Calculations on alpha-Al2O3 in R-3c with AFQMC on the volume (with the RPA's size correction) yield an AFQMC equilibrium volume of 8.58 Å^3/atom, an AFQMC volume correction of 0.9 % and a bulk modulus K calculated with AFQMC of 249 GPa. Experimentally, Al2O3 (R-3c) has a volume of 8.50 Å³/atom (diffraction) and a bulk modulus of 253 GPa (trigonal).
With AFQMC on the volume (with the RPA's size correction), we obtain for NaSrGeNbO6 in R3 an AFQMC equilibrium volume of 11.44 Å^3/atom, an AFQMC volume correction of -0.2 % and a bulk modulus K calculated with AFQMC of 197 GPa.
With AFQMC on the volume (with the RPA's size correction), we obtain for ScAl(BO3)2 in R-3 an AFQMC equilibrium volume of 8.92 Å^3/atom, an AFQMC volume correction of 0.0 % and a bulk modulus K calculated with AFQMC of 187 GPa.
Calculations on Be2Sb2O7 in P-1 with AFQMC on the volume (with the RPA's size correction) yield an AFQMC equilibrium volume of 10.21 Å^3/atom, an AFQMC volume correction of -1.3 % and a bulk modulus K calculated with AFQMC of 167 GPa.
With AFQMC on the volume (with the RPA's size correction), we obtain for diamond-cubic Ge in Fd-3m an AFQMC equilibrium volume of 22.46 Å^3/atom, an AFQMC volume correction of -1.6 % and a bulk modulus K calculated with AFQMC of 85 GPa. In experiments on Ge (Fd-3m), the volume is 22.63 Å³/atom (diffraction) and the bulk modulus is 75 GPa (4-coordinated).
With AFQMC on the volume (with the RPA's size correction), we obtain for KSrGeNbO6 in F-43m an AFQMC equilibrium volume of 11.71 Å^3/atom, an AFQMC volume correction of -0.6 % and a bulk modulus K calculated with AFQMC of 195 GPa.
With AFQMC on the volume (with the RPA's size correction), we obtain for CaCePaO5F in Cm an AFQMC equilibrium volume of 13.16 Å^3/atom, an AFQMC volume correction of -1.1 % and a bulk modulus K calculated with AFQMC of 167 GPa.
With AFQMC on the volume (with the RPA's size correction), we obtain for Mg8GeSi3O16 in P-4m2 an AFQMC equilibrium volume of 9.57 Å^3/atom, an AFQMC volume correction of 0.5 % and a bulk modulus K calculated with AFQMC of 204 GPa.